Simulation summary

Formula	Symmetry	Case	measured	Theory	Remark	Result
rock-salt InN	Fm-3m	-	InN (P63mc): volume = 15.39 Å³/atom (diffraction)	WC	-	volume 12.8 Å³/atom
ordered Sc0.5In0.5N	R-3m	-	-	PBE	without LO-TO splitting	highest zone-center phonon 565 cm-1
YTaO4 (yttrium tantalate)	P-4m2	P = 6 GPa	YTaO4 (C2/c) at ambient pressure: optical gap = 5.0 eV (single crystal, absorption edge from Tauc plots of polarized transmittance)	optB88-vdW	doubtful: the cell isn't fully relaxed	theoretical smallest direct gap 2.892 eV
ordered Sn1.5Ge1.5As4	R3	[0001] axis strained uniaxially by -3%	-	PBE	-	lowest optical phonon at the zone centre (negative if imaginary) 34.72 cm⁻¹
GeSi5	P3m1	-	-	PET-OMAD-S (machine-learned potential)	-	formation energy 0.01 eV/atom
ordered W0.5Mo0.5O3	Pmma	shear strain of +3.6% between the [100] and [001] directions	-	PBE	-	energy relative to the unstrained cell 2.800 meV/atom; shear stress 1.717 GPa
Sr2TiNbO6	P4/mmm	-	-	r2SCAN+rVV10	-	density of states within about 0.2 eV of the Fermi level 0.203 states/eV per atom
rock-salt HfC	Fm-3m	-	-	r²SCAN	-	volume 12.4 Å³/atom
CsRbSCl6	P4/nmm	-	-	PBEsol	-	electron effective mass 0.59 m_e
Fe6CuSn4	R-3m	P = 10 GPa	-	PBEsol	-	theoretical band gap 0.00 eV
monoclinic silver(I) carbonate	-	[010] axis strained uniaxially by -2.4%	unstrained Ag2CO3 (monoclinic, P21/m): band gap = 2.5 eV	HSE06@PBE	-	theoretical band gap 1.84 eV
β-SrSi2	I41/amd	-	-	PBEsol	-	density of states within about 0.2 eV of the Fermi level 0.288 states/eV per atom
Pb2ZrTiO6 (PZT 50/50)	P4mm	-	-	r²SCAN	doubtful: it includes the strain energy of another functional's geometry	formation energy -2.67 eV/atom
ordered Ga0.5Al0.5N	P3m1	-	-	PW91	doubtful: it includes the strain energy of another functional's geometry	energy relative to the Pmn21 structure 3.53 meV/atom
SnPbZrTiO6	Imm2	+2.4% (001) biaxial strain, out-of-plane dimension fixed	-	r²SCAN	-	hole mass (harmonic mean over directions) 0.709 m_e; energy relative to the unstrained cell 13.90 meV/atom; mean in-plane stress, positive in tension 6.851 GPa
AlB3N2Sb2	Pmm2	-	-	optB88-vdW	-	volume 15.6 Å³/atom
Hg6S2Se3Te	P3m1	-	-	r²SCAN	-	formation energy -0.21 eV/atom
IrCuAl	C2/m	P = 2 GPa	-	r²SCAN	-	longest distance from Ir to its first shell of neighbours 3.005 Å; change in volume -0.989 %
Pb2NbSnO6	Fm-3m	-	-	r²SCAN	-	density of states within about 0.2 eV of the Fermi level 0.439 states/eV per atom
IrSb3	Im-3	-0.8% uniaxial strain along [111]	-	SevenNet-0 (machine-learned potential)	without LO-TO splitting	highest zone-center phonon 177 cm-1
Mg4ZnO5	R-3m	-3% biaxial strain in the (10-10) plane	-	PBE	-	hole mass (harmonic mean over directions) 1.311 m_e; energy relative to the unstrained cell 19.90 meV/atom; mean in-plane stress, positive in tension -11.53 GPa
CaF2-type nickel disilicide	-	[001] axis strained uniaxially by +3.6%	-	PBEsol	-	lowest optical phonon at the zone centre (negative if imaginary) 294.6 cm⁻¹
PbSi7C8	Pm	-	-	TPSS	-	electron effective mass 0.27 m_e
Mg2GeTiO6	P4/mmm	keeping the Mg2ZrTiO6 lattice	-	PBEsol	-	mean distance to the nearest neighbour 2.087 Å; mean distance from the Ge site to its 6 nearest neighbours 1.947 Å